DFT results

A neutral C vacancy (site 2 of 3) in Nb2Si3C5 in Cm, monoclinic (30-atom supercell, elemental reference states) was studied in r²SCAN, where its defect formation energy equals 0.61 eV.
A Sb dopant on a Se site (site 1 of 3) in In3GaSe3S in P3m1, trigonal (substituted fraction x = 1/12) was studied in PBE+D3, where its theoretical electronic gap between occupied and empty levels equals 0.000 eV.
Within PBE, the (100) surface of YAlGe in Cmcm (8.1 Å film) is found to have a vacuum work function of 3.51 eV.
Within vdW-DF-cx, orthorhombic RhGe is found to have an electronic density of states near the Fermi level (within about 0.2 eV) of 0.483 states/eV per atom.
Within PBEsol, P substituting for O in a sheet of WO2 (12.5% P) is found to have a theoretical largest energy gap near the Fermi level of 1.120 eV and a theoretical electronic gap between occupied and empty levels of 0.000 eV.
Within PET-OMat-S (machine-learned potential), Ru2GeSi in P4/mmm is found to have a bulk modulus of 226 GPa.
Within PBE, cubic Laves phase NbCr2 (remark: doubtful) is found to have an electronic density of states near the Fermi level (within about 0.4 eV) of 1.036 states/eV per atom.
Ga4AlP5 in R3m, rhombohedral was studied in revPBE (remark: doubtful: it includes the strain energy of another functional's geometry), where its ΔHf equals -0.43 eV atom⁻¹.
The (110) surface of In2Si2O7 in C2/m (15.4 Å film) was studied in LDA, where its average distance from each atom to its closest neighbor equals 1.715 Å, its extent of the slab's atomic coordinates along the surface normal equals 14.60 Å and its shortest interatomic distance d_min equals 1.610 Å.
a CoFe(100) slab in Cmmm, orthorhombic (6.9 Å slab) was studied in WC, where its magnetic moment equals 2.25 μB/atom.
Within WC, TiPdSi2 in P21/m, monoclinic is found to have an electronic density of states near the Fermi level (within about 0.2 eV) of 0.357 states/eV per atom.
AlCu in R-3m, rhombohedral was studied in PBEsol, where its lattice parameter a equals 2.752 Å and its unit-cell edge length c equals 12.19 Å.
Within PBEsol, gray tin (Sn) is found to have a volume per atom of 34.7 A^3/atom. When it is measured, the volume is 34.19 Å³/atom (diffraction).
A neutral As vacancy (next to 1 Ga and 3 In) in In3GaP2As2 in P3m1, trigonal (supercell of 32 atoms) was studied in r²SCAN (remark: doubtful), where its net spin magnetization integrated over the cell equals 0.387 Bohr magnetons and its largest single-site spin moment (m_max) equals 0.044 Bohr magnetons.
Within PET-OMat-S (machine-learned potential), an Al dopant on a Si site (site 4 of 8) in SnGe3Si8 in P3m1, trigonal (substituted fraction x = 1/24) is found to have a substitution energy E_sub of 0.32 eV.
Within PBEsol, a Si dopant on a Ga site (next to 4 As) in InGaPAs in P3m1, trigonal (substituted fraction x = 1/9) (remark: doubtful) is found to have a substitution energy E_sub of 1.17 eV.